Relaxed structures from a DFT study of Be on W's site in WO3 (P21/c)

They can include metastable forms and reference structures, such as a clean host or a free molecule. Learned potentials proposed many of the starting structures, and made any amorphous part.

A periodic cell (BeO48W15, charge -4), relaxed in r2SCAN with forces of up to 0.37 eV/Å left:
64
Lattice="0 -10.3897 0 10.5708 0 0.0118 5.0934 -5.1948 7.7434" pbc="T T T"
O 4.001 -6.826 0.023
O 9.211 -6.833 0.02
O 3.895 -1.598 0.014
O 9.331 -1.604 0.022
O 6.571 -3.633 0.057
Be 1.262 -9.268 1.413
O 7.773 -10.482 1.631
W 6.559 -9.123 1.647
O 2.465 -5.333 1.617
W 1.283 -3.929 1.645
O 2.449 -10.525 1.708
O 10.447 -10.28 1.725
O 5.088 -10.206 1.652
O 10.395 -5.062 1.654
O 7.783 -5.308 1.818
O 5.078 -5.058 1.82
W 6.545 -3.923 1.833
O 2.69 -7.979 2.027
O 10.686 -7.729 2.033
O 5.337 -2.391 2.148
W 3.79 -11.624 2.182
W 9.327 -11.614 2.19
O 8 -7.942 2.217
O 5.4 -7.652 2.222
W 3.832 -6.653 2.177
W 9.319 -6.629 2.182
O 2.715 -2.772 2.222
O 8.028 -2.64 2.171
O 10.701 -2.493 2.232
O 6.518 -9.475 3.838
O 3.856 -11.276 3.937
O 9.206 -11.283 3.945
O 3.723 -6.268 3.917
O 9.346 -6.254 3.927
O 11.806 -4.287 3.851
O 6.53 -4.102 3.918
O 11.814 -9.436 4
O 10.173 -13.24 5.534
O 12.834 -12.751 5.511
W 6.465 -9.001 5.532
O 4.883 -8.065 5.534
O 7.562 -7.571 5.49
W 11.748 -3.807 5.543
O 4.834 -13.203 5.55
O 7.569 -12.703 5.603
W 6.432 -14.156 5.737
W 11.724 -9.027 5.662
O 10.134 -8.07 5.66
O 12.822 -7.554 5.693
O 5.351 -5.469 5.917
O 8.022 -5.012 5.943
W 9.161 -6.411 6.044
W 14.395 -6.427 6.041
W 9.119 -11.612 6.05
W 14.433 -11.599 6.054
O 10.671 -10.658 6.107
O 5.395 -10.616 6.091
O 7.993 -10.152 6.082
O 13.28 -10.182 6.122
O 10.689 -5.416 6.113
O 13.274 -4.959 6.079
O 6.391 -14.115 7.572
O 11.682 -13.883 7.675
O 6.402 -8.699 7.671

A periodic cell (BeO48W15, charge -2), relaxed in r2SCAN with forces of up to 0.36 eV/Å left:
64
Lattice="0 -10.3897 0 10.5708 0 0.0118 5.0934 -5.1948 7.7434" pbc="T T T"
O 3.961 -1.642 0.021
O 9.349 -6.94 0.063
O 9.44 -1.378 0.114
O 6.585 -3.639 0.156
Be 1.604 -9.222 1.273
O 2.462 -10.528 1.638
O 2.455 -5.318 1.628
O 5.163 -10.358 1.666
O 7.863 -10.445 1.669
O 10.577 -9.308 1.716
W 6.527 -9.082 1.658
O 7.796 -5.382 1.746
O 5.008 -5.199 1.739
O 10.422 -5.093 1.694
W 1.27 -3.88 1.651
W 6.321 -4.016 1.898
O 2.459 -7.993 2.01
O 5.183 -7.785 2.126
O 10.737 -2.343 2.107
W 9.138 -11.734 2.191
W 3.782 -11.605 2.185
O 7.799 -7.858 2.213
W 3.657 -6.718 2.166
W 9.18 -6.515 2.18
O 2.722 -2.763 2.19
O 5.317 -2.518 2.245
O 10.336 -8.032 2.3
O 8.062 -2.702 2.275
O 6.468 -9.454 3.821
O 6.582 -4.275 3.809
O 11.791 -4.214 3.816
O 3.813 -11.272 3.92
O 9.286 -11.244 3.89
O 3.649 -6.367 3.902
O 9.303 -6.195 3.906
O 12.01 -9.497 4.128
O 7.634 -12.716 5.36
O 4.927 -13.206 5.48
O 10.194 -13.215 5.538
W 6.454 -8.995 5.519
O 7.606 -7.609 5.499
W 11.738 -3.797 5.528
O 12.879 -12.777 5.554
O 10.215 -8.056 5.616
O 4.906 -8.027 5.593
W 6.52 -14.137 5.652
W 11.791 -9.04 5.756
O 12.907 -7.581 5.873
O 5.373 -5.432 5.851
O 8.056 -5.058 5.912
O 13.293 -4.955 6.033
W 9.123 -11.592 6.051
W 14.465 -11.643 6.11
O 5.4 -10.624 6.071
O 7.982 -10.174 6.051
W 9.198 -6.444 6.051
W 14.433 -6.371 6.082
O 10.718 -5.422 6.073
O 10.664 -10.648 6.19
O 13.308 -10.256 6.274
O 6.623 -14.057 7.444
O 11.666 -13.944 7.675
O 8.944 -12.086 7.731
O 6.406 -8.738 7.67

A periodic cell (BeO48W15), relaxed in r2SCAN with forces of up to 0.29 eV/Å left:
64
Lattice="0 -10.3897 0 10.5708 0 0.0118 5.0934 -5.1948 7.7434" pbc="T T T"
O 3.851 -6.851 0.026
O 9.32 -6.815 0.031
O 4.03 -1.585 0.01
O 9.194 -1.565 0.014
O 2.3 -9.041 1.445
W 6.512 -8.942 1.641
O 7.687 -5.426 1.583
W 6.719 -3.912 1.614
O 7.608 -10.597 1.696
O 2.443 -10.474 1.676
O 5.031 -10.155 1.729
O 2.348 -5.38 1.701
O 5.001 -4.997 1.667
O 10.314 -5.006 1.718
W 1.179 -3.753 1.653
O 10.284 -10.127 1.751
O 5.474 -7.525 2.049
O 2.689 -2.656 2.048
W 9.158 -11.45 2.144
O 8.095 -8.009 2.086
W 3.854 -6.338 2.101
O 8.034 -2.801 2.125
O 5.407 -2.444 2.147
O 10.614 -2.397 2.089
W 4.021 -11.672 2.171
W 9.323 -6.551 2.179
Be 11.325 -9.095 2.338
O 10.737 -7.621 2.252
O 2.997 -8.206 2.399
O 6.516 -4.346 3.72
O 6.49 -9.332 3.793
O 11.78 -4.134 3.783
O 3.919 -11.431 3.92
O 9.109 -11.335 3.903
O 11.693 -9.483 3.861
O 3.874 -6.185 3.861
O 9.098 -6.182 3.897
W 6.562 -3.972 5.407
O 10.152 -13.185 5.521
O 7.529 -12.838 5.547
W 6.41 -8.98 5.508
O 4.865 -8 5.544
O 12.867 -7.618 5.501
W 11.692 -3.779 5.503
O 12.879 -12.796 5.57
W 11.864 -9.117 5.568
O 10.192 -8.043 5.58
O 7.561 -7.579 5.58
O 4.962 -13.288 5.672
W 14.519 -11.755 6.043
O 5.342 -10.601 5.997
O 13.241 -10.259 6.011
O 7.898 -10.21 6.018
W 9.221 -6.554 6.021
W 14.376 -6.392 6.044
O 10.61 -5.385 5.966
O 13.199 -5.016 5.976
W 9.071 -11.598 6.056
O 10.574 -10.61 6.108
O 5.334 -5.38 6.075
O 7.912 -5.021 6.05
O 11.648 -13.968 7.634
O 11.701 -8.745 7.633
O 6.33 -8.767 7.653

A periodic cell (BeO48W15, charge +2), relaxed in r2SCAN with forces of up to 0.34 eV/Å left:
64
Lattice="0 -10.3897 0 10.5708 0 0.0118 5.0934 -5.1948 7.7434" pbc="T T T"
O 9.422 -6.855 0.038
O 3.873 -6.789 0.037
O 9.17 -1.598 0.046
O 4.125 -1.563 0.054
O 0.777 -10.535 1.038
O 1.779 -9.738 1.219
O 7.765 -5.484 1.507
O 5.067 -4.985 1.513
W 6.63 -4.126 1.56
W 1.151 -3.785 1.647
O 7.635 -10.602 1.697
O 4.956 -10.146 1.728
O 10.287 -10.13 1.679
W 6.448 -8.966 1.676
O 2.474 -5.184 1.748
O 10.351 -4.983 1.726
O 2.7 -2.493 1.997
O 8.099 -8.037 2.096
O 5.445 -7.5 2.109
O 10.652 -2.303 2.097
W 4.171 -11.828 2.193
W 8.938 -11.799 2.194
O 10.814 -7.605 2.233
W 9.33 -6.643 2.176
W 3.815 -6.392 2.224
O 8.054 -2.941 2.325
O 5.563 -2.498 2.283
O 2.811 -7.836 2.377
Be 12.022 -8.571 2.505
O 6.546 -4.497 3.717
O 11.845 -9.451 3.816
O 6.49 -9.326 3.794
O 11.815 -4.051 3.786
O 3.942 -11.438 3.897
O 9.105 -11.312 3.871
O 9.136 -6.224 3.874
O 3.974 -5.977 3.928
W 6.622 -4.002 5.381
O 10.204 -13.124 5.541
O 7.609 -12.877 5.472
W 6.433 -8.95 5.51
O 4.935 -7.904 5.535
O 12.947 -7.625 5.481
W 11.713 -3.745 5.508
O 5.049 -13.253 5.616
O 12.943 -12.802 5.621
W 11.94 -9.136 5.564
O 10.282 -8 5.6
O 7.646 -7.601 5.592
O 10.613 -5.339 5.936
W 4.015 -11.778 6.04
O 5.339 -10.549 5.992
O 13.265 -10.28 6.023
O 7.876 -10.224 6.021
W 9.277 -6.559 6.044
O 13.174 -5.021 6.035
W 9.086 -11.572 6.081
O 10.585 -10.544 6.069
W 14.388 -6.356 6.084
O 7.93 -5.05 6.083
O 5.331 -5.299 6.183
O 11.614 -13.948 7.688
O 6.325 -8.737 7.659
O 11.813 -8.713 7.654

A periodic cell (BeO48W15, charge -3, atomic moments summing to 0.8 μB), relaxed in r2SCAN with forces of up to 0.43 eV/Å left:
64
Lattice="0 -10.3897 0 10.5708 0 0.0118 5.0934 -5.1948 7.7434" pbc="T T T"
O 3.971 -6.863 0.018
O 9.22 -6.86 0.026
O 3.876 -1.597 0.026
O 9.325 -1.601 0.042
O 6.557 -3.642 0.072
Be 1.353 -9.129 1.401
O 7.826 -10.466 1.631
W 6.564 -9.128 1.649
O 2.519 -5.279 1.61
O 10.435 -5.119 1.635
W 1.279 -3.942 1.639
O 2.479 -10.425 1.687
O 5.154 -10.306 1.652
O 10.527 -10.271 1.72
O 7.847 -5.259 1.814
O 5.113 -5.144 1.804
W 6.541 -3.953 1.835
O 2.616 -7.943 2.017
O 10.676 -7.775 2.046
W 3.742 -11.57 2.174
W 9.388 -11.533 2.176
O 7.957 -7.904 2.203
O 5.335 -7.738 2.217
W 3.817 -6.665 2.178
W 9.339 -6.65 2.185
O 2.639 -2.692 2.225
O 7.916 -2.593 2.194
O 10.589 -2.557 2.228
O 5.278 -2.476 2.172
O 6.524 -9.487 3.829
O 11.801 -4.295 3.833
O 3.835 -11.246 3.921
O 9.236 -11.245 3.925
O 3.719 -6.282 3.909
O 9.355 -6.271 3.921
O 6.516 -4.15 3.905
O 11.81 -9.459 4.01
O 4.837 -13.194 5.516
O 10.178 -13.238 5.52
O 12.838 -12.77 5.507
O 7.581 -12.714 5.538
W 6.462 -9.012 5.521
O 4.889 -8.06 5.532
O 7.567 -7.588 5.487
W 11.741 -3.819 5.526
W 6.426 -14.148 5.717
W 11.715 -9.036 5.666
O 10.135 -8.071 5.668
O 12.831 -7.578 5.703
O 5.332 -5.455 5.938
O 8.007 -5.026 5.939
W 9.113 -11.624 6.055
W 14.423 -11.607 6.066
O 10.655 -10.662 6.132
O 5.378 -10.615 6.087
O 7.977 -10.172 6.086
O 13.262 -10.206 6.143
W 9.148 -6.416 6.053
W 14.393 -6.435 6.055
O 10.673 -5.416 6.111
O 13.256 -4.98 6.073
O 6.409 -14.059 7.55
O 11.671 -13.902 7.682
O 6.391 -8.7 7.676

A periodic cell (BeO48W15, charge -1, atomic moments summing to 0.8 μB), relaxed in r2SCAN with forces of up to 0.40 eV/Å left:
64
Lattice="0 -10.3897 0 10.5708 0 0.0118 5.0934 -5.1948 7.7434" pbc="T T T"
O 3.853 -6.877 0.029
O 9.185 -1.663 0.046
O 9.172 -6.709 0.111
O 3.904 -1.586 0.06
O 0.685 -9.372 0.863
O 4.894 -5.045 1.551
W 6.374 -4.043 1.606
O 7.997 -10.449 1.684
O 5.246 -10.291 1.72
W 6.566 -9.043 1.7
O 2.312 -5.404 1.722
O 10.248 -4.837 1.741
W 1.235 -3.871 1.677
O 7.603 -5.352 1.757
O 2.617 -10.545 1.982
O 10.775 -2.192 2.045
O 5.387 -7.622 2.102
O 5.491 -2.437 2.091
Be 1.714 -9.282 2.241
W 3.754 -6.613 2.189
O 2.79 -2.835 2.22
W 9.054 -1.486 2.212
W 3.911 -11.735 2.252
O 2.718 -8.022 2.299
O 8.04 -7.925 2.259
O 10.732 -7.392 2.268
W 9.258 -6.502 2.272
O 8.026 -2.885 2.295
O 6.514 -9.434 3.839
O 11.652 -9.449 3.794
O 6.292 -4.258 3.823
O 11.725 -4.176 3.843
O 9.165 -11.415 3.917
O 3.878 -6.179 3.895
O 4.056 -11.517 4.004
O 9.146 -6.102 4.002
O 7.54 -12.826 5.497
W 6.47 -9.029 5.549
W 11.679 -9.026 5.509
O 12.842 -7.642 5.493
W 6.403 -3.847 5.531
O 10.17 -13.245 5.633
O 12.875 -12.815 5.571
O 4.878 -8.054 5.567
O 10.143 -8.027 5.592
O 7.565 -7.605 5.555
W 11.752 -3.831 5.565
O 4.875 -13.268 5.797
O 7.922 -10.245 6.029
O 13.206 -10.24 5.952
O 13.208 -5.068 6.012
O 7.918 -5.023 6.004
W 9.103 -11.67 6.068
W 14.408 -11.601 6.127
O 5.339 -10.591 6.122
O 10.586 -10.631 6.074
W 14.404 -6.478 6.069
W 9.118 -6.398 6.087
O 5.317 -5.458 6.081
O 10.631 -5.403 6.125
O 11.691 -8.82 7.637
O 6.664 -14.128 7.707
O 11.753 -13.952 7.712
O 6.43 -8.757 7.693

A periodic cell (BeO48W15, charge +1, atomic moments summing to 0.9 μB), relaxed in r2SCAN with forces of up to 0.49 eV/Å left:
64
Lattice="0 -10.3897 0 10.5708 0 0.0118 5.0934 -5.1948 7.7434" pbc="T T T"
O 9.419 -6.844 0.037
O 9.188 -1.631 0.026
O 4.086 -1.533 0.048
O 3.896 -6.806 0.051
O 0.836 -10.607 0.997
O 1.844 -9.757 1.237
O 7.784 -5.463 1.542
O 10.279 -10.17 1.606
O 5.084 -4.982 1.558
W 6.649 -4.101 1.575
W 1.169 -3.81 1.644
O 7.662 -10.574 1.695
O 4.964 -10.147 1.725
W 6.475 -8.983 1.676
O 2.485 -5.186 1.715
O 10.363 -5.005 1.726
O 2.698 -2.51 1.99
O 8.098 -8.024 2.085
O 5.45 -7.521 2.128
O 10.643 -2.353 2.135
W 4.139 -11.805 2.182
W 9.007 -11.747 2.208
O 10.805 -7.631 2.247
W 9.348 -6.647 2.186
W 3.829 -6.417 2.226
O 8.041 -2.874 2.276
O 5.526 -2.479 2.273
Be 12.024 -8.657 2.439
O 2.788 -7.824 2.396
O 6.554 -4.419 3.722
O 11.84 -9.459 3.844
O 6.516 -9.344 3.794
O 11.838 -4.076 3.79
O 3.891 -11.411 3.886
O 9.1 -11.319 3.9
O 9.139 -6.219 3.884
O 3.965 -5.977 3.923
W 6.598 -3.977 5.399
O 10.193 -13.141 5.53
O 7.587 -12.854 5.533
W 6.428 -8.953 5.509
O 4.919 -7.93 5.503
O 12.92 -7.604 5.485
W 11.714 -3.747 5.51
O 5.005 -13.247 5.594
O 12.912 -12.78 5.621
W 11.919 -9.112 5.566
O 10.261 -8.007 5.619
O 7.626 -7.593 5.596
O 10.623 -5.349 5.949
W 3.985 -11.749 6.039
O 5.348 -10.561 5.978
O 7.895 -10.209 6.048
W 9.254 -6.536 6.038
O 7.934 -5.044 6.041
W 9.091 -11.571 6.097
O 10.596 -10.563 6.085
O 13.269 -10.259 6.053
W 14.392 -6.357 6.079
O 5.34 -5.325 6.12
O 13.192 -5.001 6.05
O 11.613 -13.951 7.685
O 6.305 -8.742 7.654
O 11.792 -8.706 7.665

A periodic cell (BeO48W15, charge +2), relaxed in r2SCAN with forces of up to 0.43 eV/Å left:
64
Lattice="0 -10.3897 0 10.5708 0 0.0118 5.0934 -5.1948 7.7434" pbc="T T T"
O 3.939 -6.694 0.033
O 9.256 -1.524 0.035
O 9.342 -6.857 0.063
O 4.062 -1.686 0.058
O 2.766 -9.552 1.056
O 1.952 -8.563 1.239
O 7.699 -5.406 1.464
W 6.861 -3.827 1.585
O 2.379 -10.63 1.671
O 7.655 -10.521 1.708
O 5.014 -10.315 1.72
O 10.34 -10.074 1.709
W 6.45 -9.047 1.691
O 2.33 -5.506 1.742
O 5.088 -4.857 1.681
W 1.172 -3.854 1.689
O 10.277 -4.99 1.779
W 9.275 -11.439 2.118
O 5.042 -7.734 2.101
W 4.008 -6.172 2.127
O 2.833 -2.865 2.084
O 8.211 -2.794 2.088
O 10.755 -2.343 2.104
O 7.844 -7.877 2.165
W 4.117 -1.525 2.201
W 9.18 -6.499 2.257
O 5.61 -2.468 2.347
Be 11.238 -8.98 2.369
O 10.548 -7.603 2.404
O 6.69 -4.367 3.721
O 11.835 -9.387 3.787
O 6.418 -9.34 3.811
O 11.784 -4.15 3.828
O 3.843 -11.477 3.883
O 9.168 -11.3 3.859
O 3.922 -6.044 3.887
O 8.97 -6.078 3.95
W 6.624 -3.952 5.402
O 10.187 -13.114 5.535
W 11.934 -9.084 5.529
W 6.383 -8.974 5.527
O 10.241 -7.969 5.531
O 12.92 -7.576 5.5
W 11.677 -3.772 5.54
O 5.025 -13.234 5.617
O 7.608 -12.837 5.582
O 12.894 -12.806 5.627
O 4.89 -7.93 5.57
O 7.579 -7.596 5.601
O 5.296 -10.567 6.008
O 10.589 -10.499 6.036
O 7.876 -10.207 5.973
O 13.243 -10.244 5.998
O 10.55 -5.34 6.014
W 14.527 -11.79 6.086
W 9.106 -11.536 6.054
W 9.215 -6.575 6.063
W 14.393 -6.327 6.061
O 5.323 -5.29 6.071
O 13.157 -5.002 6.065
O 7.87 -5.031 6.192
O 11.743 -8.63 7.63
O 11.57 -13.948 7.71
O 6.346 -8.831 7.699

A periodic cell (BeO48W15, charge +1, atomic moments summing to 0.9 μB), relaxed in r2SCAN with forces of up to 0.38 eV/Å left:
64
Lattice="0 -10.3897 0 10.5708 0 0.0118 5.0934 -5.1948 7.7434" pbc="T T T"
O 9.3 -1.629 0.04
O 8.961 -6.504 0.067
O 3.751 -1.444 0.089
O 10.293 -8.614 1.037
O 11.141 -9.606 1.195
O 4.952 -5.011 1.494
W 6.35 -3.929 1.569
O 7.988 -10.483 1.675
O 5.19 -10.254 1.707
W 6.581 -9.125 1.669
O 2.385 -5.424 1.684
O 10.288 -4.936 1.731
W 1.279 -3.948 1.662
O 10.708 -7.52 1.776
O 5.54 -2.337 1.767
O 7.563 -5.362 2.05
O 5.476 -7.607 2.073
W 3.84 -6.661 2.139
O 10.808 -2.287 2.064
O 2.576 -10.573 2.206
O 2.757 -8.049 2.186
O 8.096 -7.933 2.24
W 9.033 -6.377 2.234
O 2.846 -2.863 2.204
W 9.12 -1.51 2.176
W 3.88 -11.751 2.26
O 8.062 -2.897 2.264
Be 1.757 -9.269 2.39
O 6.095 -4.016 3.725
O 6.553 -9.443 3.816
O 11.545 -9.238 3.794
O 3.927 -6.237 3.844
O 11.78 -4.243 3.823
O 9.229 -11.426 3.873
O 4.259 -11.715 3.982
O 9.322 -6.22 3.961
W 6.407 -3.792 5.417
O 12.964 -12.859 5.519
O 7.578 -12.809 5.453
W 6.609 -9.102 5.536
W 11.694 -8.967 5.53
O 7.598 -7.583 5.52
O 12.878 -7.614 5.533
W 11.893 -3.914 5.544
O 10.249 -13.248 5.592
O 4.932 -8.067 5.581
O 13.251 -10.232 5.67
O 10.173 -7.982 5.817
W 9.24 -11.751 6.014
O 10.638 -10.613 6.039
O 7.981 -10.252 5.978
W 3.966 -6.554 6.031
O 5.366 -5.416 6.01
O 13.245 -5.106 5.979
O 7.863 -4.951 5.955
O 5.005 -13.243 6.093
W 14.409 -11.56 6.089
O 5.345 -10.569 6.114
W 9.087 -6.364 6.122
O 10.583 -5.367 6.141
O 11.938 -8.995 7.628
O 11.797 -13.992 7.695
O 9.028 -12.088 7.727
O 6.476 -8.794 7.691

A periodic cell (BeO48W15), relaxed in r2SCAN with forces of up to 0.39 eV/Å left:
64
Lattice="0 -10.3897 0 10.5708 0 0.0118 5.0934 -5.1948 7.7434" pbc="T T T"
O 3.932 -6.818 0.021
O 9.367 -6.892 0.053
O 5.045 -10.271 1.632
W 6.451 -9.131 1.641
O 1.328 -7.977 1.602
O 7.725 -5.406 1.622
O 5.091 -5.009 1.624
O 10.302 -4.979 1.613
W 1.17 -3.896 1.609
W 6.629 -3.717 1.606
O 2.394 -10.613 1.724
O 7.693 -10.583 1.686
O 10.359 -10.178 1.737
O 2.411 -5.363 1.679
W 9.264 -11.527 2.146
O 8.035 -8.006 2.135
O 5.306 -7.68 2.135
W 9.089 -6.51 2.136
W 3.95 -6.333 2.142
O 8.118 -2.816 2.1
O 5.456 -2.42 2.072
O 10.74 -2.382 2.109
W 3.747 -11.695 2.162
Be 11.781 -9.712 2.231
O 2.631 -7.895 2.224
O 2.789 -2.849 2.163
O 10.888 -7.386 2.506
O 6.533 -4.296 3.705
O 11.802 -9.582 3.848
O 6.471 -9.443 3.784
O 11.751 -4.211 3.796
O 3.876 -11.423 3.9
O 9.165 -11.376 3.895
O 9.117 -6.157 3.866
O 3.952 -6.075 3.892
W 6.525 -3.929 5.396
O 10.185 -13.21 5.538
W 11.822 -9.073 5.524
W 6.447 -9.021 5.492
O 4.923 -8 5.522
O 10.236 -8.032 5.529
O 12.934 -7.656 5.453
O 7.609 -7.63 5.479
W 11.717 -3.823 5.503
O 4.974 -13.272 5.607
O 7.574 -12.868 5.578
O 12.907 -12.849 5.556
O 5.346 -10.613 6.008
O 7.927 -10.243 5.992
W 9.17 -6.514 6.023
W 14.424 -6.408 6.039
O 10.602 -5.407 6.02
O 7.908 -5.059 6.042
O 13.197 -5.068 6.011
W 14.476 -11.705 6.068
W 9.128 -11.618 6.058
O 10.614 -10.6 6.089
O 13.246 -10.298 6.072
O 5.358 -5.364 6.103
O 6.414 -8.766 7.628
O 11.746 -8.708 7.605
O 11.655 -13.982 7.665
O 9.047 -6.857 7.735
O 14.336 -6.801 7.748

A periodic cell (BeO48W15), relaxed in r2SCAN with forces of up to 0.48 eV/Å left:
64
Lattice="0 -10.3897 0 10.5708 0 0.0118 5.0934 -5.1948 7.7434" pbc="T T T"
O 3.993 -1.611 0.045
O 6.232 -3.709 0.145
O 3.039 -8.122 1.371
O 7.715 -10.593 1.63
O 2.527 -10.424 1.555
W 6.476 -9.03 1.644
Be 11.277 -8.953 1.577
W 1.14 -3.859 1.641
O 5.103 -10.236 1.708
O 7.657 -5.465 1.742
O 2.385 -5.383 1.651
O 10.283 -5.019 1.685
O 8.07 -2.815 1.933
O 10.364 -10.152 2.025
W 9.212 -11.5 2.141
O 8.123 -8.05 2.119
O 5.482 -7.594 2.145
W 3.849 -6.42 2.095
O 5.013 -5.022 2.097
O 2.716 -2.727 2.085
O 10.667 -2.427 2.142
W 3.97 -11.773 2.197
O 2.341 -9.186 2.195
O 10.781 -7.596 2.209
W 9.283 -6.628 2.212
W 6.742 -3.986 2.226
O 5.43 -2.429 2.331
O 6.569 -9.425 3.796
O 3.553 -6.583 3.816
O 11.795 -4.228 3.789
O 8.955 -11.532 3.9
O 3.754 -11.301 3.882
O 9.141 -6.209 3.921
O 6.805 -4.093 3.983
O 4.872 -13.163 5.447
O 12.84 -12.794 5.54
W 6.609 -9.139 5.524
W 11.881 -3.955 5.523
O 10.172 -13.262 5.561
O 10.688 -10.592 5.634
O 4.887 -8.098 5.56
O 10.135 -8.023 5.578
O 7.537 -7.568 5.56
O 5.293 -5.43 5.703
O 12.789 -7.651 5.84
O 7.545 -12.763 5.925
O 13.25 -5.062 5.932
W 6.305 -14.125 5.997
W 9.244 -11.769 5.956
W 14.336 -11.558 6.041
O 5.322 -10.607 5.976
O 8.004 -10.192 5.993
W 3.933 -6.622 5.974
O 10.594 -5.4 6.003
O 13.16 -10.177 6.1
W 9.045 -6.363 6.076
W 11.559 -8.965 6.167
O 7.889 -4.994 6.165
O 11.668 -13.98 7.646
O 5.971 -14.099 7.721
O 14.352 -12.002 7.743
O 9.367 -11.743 7.718
O 6.348 -8.797 7.651
O 14.54 -6.658 7.745

A periodic cell (BeO48W15, charge -1, atomic moments summing to 0.9 μB), relaxed in r2SCAN with forces of up to 0.74 eV/Å left:
64
Lattice="0 -10.3897 0 10.5708 0 0.0118 5.0934 -5.1948 7.7434" pbc="T T T"
O 9.368 -1.51 0.017
O 9.284 -6.753 0.091
O 11.172 -9.561 1.083
W 6.447 -3.982 1.546
O 7.618 -5.347 1.609
O 7.758 -10.538 1.682
O 5.144 -10.207 1.706
W 6.542 -9.064 1.663
O 2.35 -5.392 1.66
O 4.941 -4.959 1.723
O 10.264 -4.864 1.721
W 1.232 -3.884 1.654
O 2.629 -10.605 1.822
O 10.242 -10.049 1.903
O 2.789 -8.028 1.988
O 8.115 -2.841 1.97
W 9.12 -11.78 2.146
O 5.439 -7.557 2.124
W 3.807 -6.587 2.13
O 5.565 -2.36 2.08
O 10.791 -2.279 2.129
W 3.931 -11.765 2.227
Be 1.863 -9.293 2.174
O 8.078 -7.956 2.195
O 2.844 -2.86 2.172
W 9.245 -6.513 2.262
O 10.736 -7.357 2.389
O 6.574 -4.143 3.746
O 6.518 -9.388 3.823
O 11.979 -9.339 3.78
O 11.795 -4.182 3.825
O 9.007 -11.512 3.897
O 3.768 -6.267 3.873
O 4.012 -11.493 3.979
O 9.006 -6.02 3.973
O 10.197 -7.966 5.424
W 6.489 -3.866 5.449
W 6.443 -8.995 5.531
W 11.728 -8.98 5.477
O 4.883 -8.039 5.539
W 11.746 -3.79 5.538
O 10.203 -13.208 5.557
O 12.919 -12.797 5.575
O 7.572 -7.571 5.563
O 12.871 -7.583 5.649
O 7.579 -12.825 5.713
O 4.981 -13.283 5.771
O 10.65 -10.606 5.839
O 5.396 -5.443 5.884
W 9.127 -11.59 6.016
O 7.979 -10.182 6.02
O 13.269 -10.214 6.034
W 9.124 -6.396 6.045
W 14.418 -6.407 6.027
O 10.632 -5.378 6.039
O 13.263 -5.006 6.025
W 14.436 -11.596 6.112
O 5.395 -10.6 6.064
O 7.898 -4.981 6.205
O 11.539 -8.837 7.554
O 11.712 -13.938 7.673
O 9.158 -11.912 7.745
O 6.399 -8.738 7.671
O 9.115 -6.848 7.737

A periodic cell (BeO48W15, charge -4), relaxed in r2SCAN with forces of up to 0.40 eV/Å left:
64
Lattice="0 -10.3897 0 10.5708 0 0.0118 5.0934 -5.1948 7.7434" pbc="T T T"
O 3.942 -1.63 0.027
O 9.358 -1.602 0.042
O 9.242 -6.85 0.055
O 4.026 -6.824 0.058
O 6.54 -3.606 0.075
Be 1.275 -9.549 1.337
O 2.452 -10.609 1.671
O 7.783 -10.474 1.675
O 10.463 -10.305 1.741
O 5.087 -10.187 1.691
W 6.557 -9.101 1.683
O 2.45 -5.372 1.656
O 10.389 -5.048 1.676
W 1.286 -3.921 1.681
O 7.765 -5.304 1.791
W 6.543 -3.955 1.843
O 5.067 -5.024 1.854
O 2.758 -8.038 2.062
O 10.71 -7.684 2.139
W 3.828 -11.655 2.217
W 9.304 -11.625 2.216
O 8.02 -7.937 2.247
O 5.438 -7.618 2.236
W 3.813 -6.667 2.2
W 9.338 -6.624 2.221
O 8.057 -2.645 2.176
O 5.366 -2.359 2.199
O 2.758 -2.812 2.255
O 10.725 -2.492 2.252
O 6.533 -9.477 3.867
O 3.718 -6.292 3.944
O 11.819 -4.291 3.881
O 6.565 -4.097 3.93
O 3.839 -11.268 3.963
O 9.212 -11.307 3.971
O 11.869 -9.47 4.041
O 9.311 -6.198 3.957
O 12.846 -12.749 5.544
O 7.571 -7.573 5.518
O 4.841 -13.197 5.554
O 10.195 -13.246 5.582
W 6.522 -9.037 5.568
O 4.904 -8.08 5.58
O 10.136 -8.065 5.614
W 11.81 -3.846 5.581
W 6.417 -14.143 5.747
O 7.573 -12.704 5.656
W 11.712 -9.012 5.684
O 12.827 -7.552 5.732
O 5.358 -5.474 5.901
O 8.025 -5.011 5.995
W 9.168 -11.666 6.075
W 14.422 -11.582 6.095
O 10.677 -10.652 6.133
O 5.397 -10.621 6.113
O 8.007 -10.171 6.089
W 14.442 -6.484 6.051
W 9.161 -6.397 6.064
O 10.7 -5.418 6.136
O 13.289 -4.969 6.088
O 13.285 -10.177 6.192
O 6.37 -14.167 7.583
O 11.699 -13.889 7.706
O 6.429 -8.708 7.704
